Simulation summary

r²SCAN+D3 run on buetschliite (K2Ca(CO3)2) finished: mean atomic volume = 13.4 A^3/atom [measured: volume = 13.80 Å³/atom (diffraction)]
HSEsol run on m-hafnium dioxide finished: mean atomic volume = 11.3 A^3/atom [measured: volume = 11.53 Å³/atom (diffraction)]
HSEsol run on cubic iron disulphide finished: calculated minimum direct band gap = 2.45 eV
optB88-vdW run on Na7Co2O6 (C2/c) finished: E_f = -1.46 eV atom⁻¹